When Zn7Se2Te5 (space group No. 160) (under biaxial strain of -2.4% in the (0001) plane) is calculated with r²SCAN0, the theoretical band gap is 2.36 eV.
We ran HSE on HfGeO4 (hafnium germanate) (space group No. 59) and found that its theoretical band gap is 3.21 eV.
When TlBiTe2 (space group R-3m) is calculated with HSE06@PBE, the theoretical band gap is 0.72 eV.
We ran HSE on Cu2GaAlO4 (space group P-3m1) and found that its theoretical band gap is 2.72 eV. As measured, CuAl0.5Ga0.5O2 (alloy, R-3m) has a band gap of 2.84 eV (optical absorption).
When galena (PbS) (space group Fm-3m) is calculated with GGA-PBE, the theoretical band gap is 0.49 eV. Experimentally, it has a band gap of 0.41 eV (cubic, 298 K).
When In2GaAs3 (space group Imm2) is calculated with LDA, the theoretical band gap is 0.00 eV.
We ran WC on ZrNbMo2Si4 (space group No. 47) and found that its theoretical band gap is 0.00 eV.
We ran GGA-PBE on CsCuCl2 (space group No. 63) and found that its theoretical band gap is 1.87 eV.